DFT results

Q: What does r2SCAN give for KBe2BO3F2 in R32 (-1.5% biaxial strain in the (10-10) plane)?
A: The atomic volume is 11.4 A^3/atom.
In the lab, unstrained KBe2BO3F2 (R32) shows a volume of 11.78 Å³/atom (diffraction).

Q: What does r2SCAN give for KLaSn2O6 in No. 12?
A: The ε∞ (isotropic average) is 3.183 and the direction-averaged n(0) is 1.784.

Q: What does MACE-MPA-0 (machine-learned potential) give for In4AlAs5 in No. 82?
A: The frequency of the lowest Γ-point optical mode (negative values denote imaginary frequencies) is 62.59 cm-1.

Q: What does HSE06 give for GaAl2N3 in No. 164 (at 6 GPa)?
A: The calculated band gap Eg is 4.51 eV.
Experiment gives GaAl2N3 (alloy, P63mc) a band gap of 4.87 eV (film, optical transmittance and reflectance).

Q: What does PBEsol give for Ba2TaSnO6 in No. 123 (at 12 GPa)?
A: The electronic DOS in a window of about ±0.2 eV centered on the Fermi energy is 0.287 states/eV per atom.

Task: estimate the revTPSS result for Sr2YLaIr in P4/mmm.
Answer: atomic volume 38.2 A^3/atom

Task: estimate the HISS result for YScAl4 in No. 216.
Answer: atomic volume 19.1 A^3/atom

Task: estimate the PBEsol result for Cs2Al2Sb2S in No. 12 (remark: without LO-TO splitting).
Answer: top zone-centre optical mode 384 cm-1